formula, symmetry, case, theory, remark, result, experiment
wurtzite AlN, P63mc, Be on Al's site next to S on N's site, HSE06 hybrid DFT, -, net magnetic moment of the defect with charge +1 1 μB; net magnetic moment of the defect with charge 0 0 μB, -
cubic BaZrO3, Pm-3m, Al on Zr's site, r2SCAN with HSE06 band edges, further charges may be stable, emission linewidth at 300 K for electron capture by the 0 charge state 0.66 eV, -
monoclinic SnSiS3, #14, "(110) slab, Sn termination above 3 S", r2SCAN+rVV10, -, average surface stress (f_xx + f_yy)/2 (positive in tension) -0.3 N/m, -
Ba3ZnNb2O9, P-3m1, "K on Ba's site, site 2d at 1/3 2/3 0.34, in the growth that favours it most", r2SCAN with HSE06 band edges, -, ΔE_f(q = +1) with the Fermi energy at the VBM 1.02 eV; ΔE_f(q = -1) with the Fermi energy at the VBM 2.18 eV, -
Bi10Mo3O24, C2, "neutral O vacancy, site 4c at 0.18 0.57 0.64, O-rich", r2SCAN meta-GGA, -, energy of formation 3.37 eV, -
monoclinic BaPdF5, #15, "(10-2) slab, 2 F termination above BaPdF, from the bulk band edges", r2SCAN meta-GGA, -, conduction band minimum below the vacuum level 4.96 eV, -
hexagonal yttrium scandate (YScO3), #194, "(10-11) slab, half a plane of Y termination above 2 O", r2SCAN meta-GGA, -, depth of empty surface states below the conduction band minimum 0.49 eV; average surface stress (f_xx + f_yy)/2 (positive in tension) 0.7 N/m, -
C10H8Cl2N2OPb, C2, -, r2SCAN+rVV10, -, atomic volume 12.2 Å3/atom, "volume 12.71 Å³/atom (293 K, diffraction)"